{"formula": "titanium molybdenum niobium carbide TiMo2Nb3C3", "sg": "R3", "xc": "DFT (r2SCAN)", "volume [Å³ per atom]": 13.3}
{"formula": "intermetallic NbPt2", "sg": "Immm", "case": "uniaxial [010] strain of +1%", "xc": "optB86b-vdW", "density of states within about 0.2 eV of the Fermi level [states/eV per atom]": 0.555, "mean Fermi velocity [10⁵ m/s]": 6.152, "energy relative to the unstrained cell [meV/atom]": 1.031, "uniaxial stress, positive in tension [GPa]": 2.168}
{"formula": "Ba2Fe2OSe2F2", "sg": "I4/mmm", "xc": "DFT (LDA)", "magnetic moment [μB per atom]": 0.86}
{"formula": "HfMo4Se9Te", "sg": "P3m1", "xc": "r2SCAN+rVV10", "remark": "without LO-TO splitting", "highest zone-center phonon [cm⁻¹]": 298}
{"formula": "MoPt2-type VNi2", "case": "uniaxial [001] strain of +3%", "xc": "DFT (r2SCAN)", "theoretical band gap [eV]": 0.00}
{"formula": "intermetallic CaSn2", "sg": "P-3m1", "case": "uniaxial [11-20] strain of +4.5%", "xc": "PET-OMat-S (machine-learned potential)", "lowest optical phonon at the zone centre (negative if imaginary) [cm⁻¹]": 115.0}
{"formula": "ZnIn2GeO6", "sg": "R-3", "xc": "DFT-PBEsol", "static dielectric constant": 18.9}
{"formula": "Cu2ZnGeSe3Te", "sg": "Cm", "xc": "DFT-PBEsol", "lowest optical phonon at the zone centre (negative if imaginary) [cm⁻¹]": 56.09}
{"formula": "Li4BaN2", "sg": "I41/amd", "xc": "vdW-DF2", "formation energy [eV per atom]": -0.63}
{"formula": "magnesium cadmium zinc selenide MgCd2Zn3Se6", "sg": "Cm", "xc": "DFT-PBEsol", "lowest optical phonon at the zone centre (negative if imaginary) [cm⁻¹]": 37.69}
{"formula": "intermetallic Cu5Mg", "sg": "R32", "xc": "hybrid DFT (HSE06)", "formation energy [eV per atom]": -0.03}
{"formula": "indium gallium aluminum phosphide InGaAl2P4", "sg": "Cm", "case": "-4.5% equibiaxial strain in (001)", "xc": "MS1", "energy relative to the unstrained cell [meV/atom]": 46.24, "mean in-plane stress, positive in tension [GPa]": -7.689}
{"formula": "alpha-yttrium dicarbide", "case": "+1% equibiaxial strain in (001)", "xc": "rSCAN", "density of states within about 0.2 eV of the Fermi level [states/eV per atom]": 0.247, "mean Fermi velocity [10⁵ m/s]": 9.537, "energy relative to the unstrained cell [meV/atom]": 2.106, "mean in-plane stress, positive in tension [GPa]": 2.520}
{"formula": "calcium silver rhodium hydride CaAgRhH6", "sg": "F-43m", "case": "uniaxial [001] strain of -1.5%", "xc": "DFT-PBEsol", "lowest optical phonon at the zone centre (negative if imaginary) [cm⁻¹]": -140.2, "mean electronic relative permittivity": 5.981, "long-wavelength refractive index (mean over directions)": 2.446, "birefringence (extraordinary less ordinary index)": -0.010}
{"formula": "MgB2SeS3", "sg": "Cm", "case": "+1.5% equibiaxial strain in (100)", "xc": "DD-r2SCANH", "theoretical band gap [eV]": 3.36}
{"formula": "intermetallic V2Ru3", "sg": "I4/mmm", "xc": "HISS", "volume [Å³ per atom]": 13.2}
{"formula": "Pb4Te2BrCl3", "sg": "Cm", "xc": "rVV10", "volume [Å³ per atom]": 33.4}
{"formula": "nickel gallium phosphide NiGaP", "sg": "F-43m", "xc": "DFT-PBEsol", "elastic constant C44 [GPa]": 43.38, "Poisson's ratio (Hill average)": 0.392, "longitudinal speed of sound in a polycrystal [km/s]": 5.338, "transverse speed of sound in a polycrystal [km/s]": 2.247, "elastic Debye temperature [K]": 315.2}
{"formula": "rhodium germanide RhGe2", "sg": "Fm-3m", "case": "in the RhSn2 lattice", "xc": "DFT (r2SCAN)", "remark": "without LO-TO splitting", "highest zone-center phonon [cm⁻¹]": 69}
{"formula": "SrMg2Ti2O7", "sg": "Imm2", "xc": "DFT (r2SCAN)", "hole mass (harmonic mean over directions) [m_e]": 1.566}
{"formula": "Mo", "sg": "Im-3m", "xc": "DFT (r2SCAN)", "volume [Å³ per atom]": 15.6, "experiment": "volume 15.58 Å³/atom (diffraction)"}
{"formula": "Zn2Ga2O5", "sg": "R3m", "xc": "DFT (r2SCAN)", "remark": "without LO-TO splitting", "highest zone-center phonon [cm⁻¹]": 685}
{"formula": "Mn6AlGaN2", "sg": "Fm-3m", "xc": "DFT-PBEsol", "magnetic moment [μB per atom]": 0.57}
{"formula": "InAl3P2As2", "sg": "R3m", "xc": "DFT-PBEsol", "remark": "without LO-TO splitting", "highest zone-center phonon [cm⁻¹]": 444}
{"formula": "InGa2P2Bi", "sg": "Cm", "xc": "DFT-PBEsol", "formation energy [eV per atom]": -0.15}
{"formula": "hexagonal close-packed titanium", "xc": "PET-OMAD-S (machine-learned potential)", "volume [Å³ per atom]": 16.7, "experiment": "volume 17.66 Å³/atom (diffraction)"}
{"formula": "beryllium selenide", "sg": "P4/nmm", "case": "uniaxial [100] strain of +0.5%", "xc": "PET-OMAD-S+D3(BJ) (machine-learned potential)", "lowest optical phonon at the zone centre (negative if imaginary) [cm⁻¹]": 135.2}
{"formula": "intermetallic MgHfNi2", "sg": "Immm", "xc": "DFT-PBEsol", "volume [Å³ per atom]": 14.5}
{"formula": "monoclinic NiP2", "sg": "C2/c", "case": "+3% biaxial strain in the (010) plane", "xc": "DFT-PBEsol", "volume [Å³ per atom]": 14.9, "experiment": "unstrained NiP2 (C2/c): volume 14.59 Å³/atom (diffraction)"}
{"formula": "cobalt chromium selenide Co2CrSe4", "sg": "P-42m", "xc": "hybrid DFT (HSE06)", "remark": "doubtful", "theoretical band gap [eV]": 0.53}
{"formula": "Cd2SeS", "sg": "P3m1", "case": "periodic 1/1 multilayer", "xc": "DFT (r2SCAN)", "highest zone-centre vibration of the computed cell [cm⁻¹]": 260.7}
{"formula": "Y2AsBi", "sg": "P4/nmm", "xc": "DFT-PBEsol", "formation energy [eV per atom]": -0.81}